## CrVP$_2$ [Imm2], (010) slab, slab thickness = 9.4 Å
LDA results
remark: doubtful
near-Fermi-level density of states (DOS, window half-width ≈ 0.2 eV): 0.781 states/eV per atom

## HfRu, (110)-oriented film, approximately 9 Å thick, with Ti on the outermost Hf sites
vdW-DF-cx results
E$_{vac}$ − E$_F$: 4.60 eV

## Hf$_3$SiO$_8$ [Immm]
GGA-PBEsol results
average volume per atom: 11.2 Å3/atom

## BiSb$_3$Se$_6$, neutral bismuth on the antimony site (Bi$_{\mathrm{Sb}}$) (site 1 of 3) in a sheet, relative to the pure elements, supercell of 20 atoms
GGA-PBEsol results
defect formation energy: -0.29 eV

## TiNiSi$_2$ [Pmmn], (100) slab, slab thickness = 9.6 Å
LDA results
E$_{vac}$ − E$_F$: 4.78 eV

## WSiC2 [P3m1], Nb substituting for W (site 1 of 2), 1 in 8
PET-OMat-S (machine-learned potential) results
substitution energy: -0.70 eV

## TaNbC$_2$ [P$\bar{6}$m2], (11$\bar{2}$0) slab, slab thickness = 7.3 Å
r²SCAN results
calculated band gap E$_g$: 0.00 eV

## KBe$_2$BO$_3$F$_2$ [R32]
HSE06@PBE results
calculated maximum gap around the Fermi energy: 8.117 eV
calculated energy gap between occupied and unoccupied states: 8.117 eV
lab value: optical gap = 8.45 eV (UV absorption edge)

## carbon [Fd$\bar{3}$m], substitutional fluorine atom (F$_{\mathrm{C}}$), 1-in-32 replacement
RPBE results
remark: doubtful: it includes the strain energy of another functional's geometry
substitution energy: 6.92 eV

## MgZnSiO$_4$ [I2$_1$2$_1$2$_1$]
HSE06@PBE results
calculated maximum gap around the Fermi energy: 5.324 eV
calculated energy gap between occupied and unoccupied states: 5.324 eV

## zirconia [P4$_2$/nmc], neutral oxygen self-interstitial (O$_{\mathrm{i}}$), supercell of 24 atoms
GGA-PBEsol results
maximum host-atom displacement Δr$_{max}$: 1.183 angstrom

## LaSi2TaO8 [I-4m2], (100) surface, 10.3 Å film
SevenNet-0+D3(BJ) (machine-learned potential) results
specific surface energy: 0.66 J/m^2

## MgZnAl$_4$O$_8$ [I$\bar{4}$m2], lead at the aluminum position (Pb$_{\mathrm{Al}}$), 1-in-8 replacement
GGA-PBE results
lattice parameter along the a axis: 5.918 angstrom
c-axis lattice parameter: 8.327 angstrom
average distance from the dopant site to its 6 nearest neighbors: 2.275 angstrom
change in average atomic volume: 6.833 %

## Zn$_5$S$_3$Se$_2$ [R3m], (11$\bar{2}$0) slab, slab thickness = 7.7 Å
PET-OMat-S (machine-learned potential) results
specific surface energy: 0.32 J/m^2

## Fe$_2$CoPd [P4/mmm], (110) slab, slab thickness = 7.6 Å
GGA-PBEsol results
E$_{vac}$ − E$_F$: 4.80 eV

## ScInN2 [P-1], neutral Sc vacancy (site 1 of 2), 24-atom cell, from the pure elements
LDA results
remark: doubtful: it includes the strain energy of another functional's geometry
defect formation energy: 9.52 eV